crystal & space group & system & method & remark & calculated energy band gap [eV] & experiment \\
\hline
cubic BAs & F-43m & on the r2SCAN structure & QSGW & - & 2.23 & band gap 1.82 eV (cubic (zinc blende), single crystal, 300 K, UV-visible absorption) \\
Tl3AsS4 & Pnma & on the r2SCAN+rVV10 structure & HSE06 hybrid DFT & - & 2.18 & band gap 1.8 eV \\
bismite (Bi2O3) & - & - & vdW-DF-cx & - & 2.16 & band gap 2.85 eV (α, monoclinic) \\
rhombohedral WCl6 & R-3 & - & r²SCAN, corrected for spin-orbit coupling & - & 1.86 & - \\
orthorhombic perovskite NaMgF3 & - & - & HSE06+D3 & - & 9.54 & - \\
KCu4AsS4 & P21 & - & B3LYP & it relaxed far from the starting structure & 2.95 & - \\
ottemannite Sn2S3 & Pnma & - & vdW-DF3-opt2 & - & 0.46 & band gap 1.1 eV \\
triclinic NbI5 & P-1 & - & vdW-DF2 & - & 0.72 & NbI5 (phase not stated): band gap 1.0 eV \\
orthorhombic Ga2SnGeS6 & Fdd2 & on the r2SCAN+rVV10 structure & an optimally tuned hybrid with spin-orbit coupling & - & 2.66 & - \\
CdSb & Pbca & on the r2SCAN+rVV10 structure & G0W0@r²SCAN & - & 0.48 & band gap 0.5 eV \\
Co4Nb2O9 & P-3c1 & - & RPBE & - & 0.22 & - \\
triclinic LiSrAl3N4 & P-1 & - & HSEsol & - & 4.03 & band gap 4.7 eV \\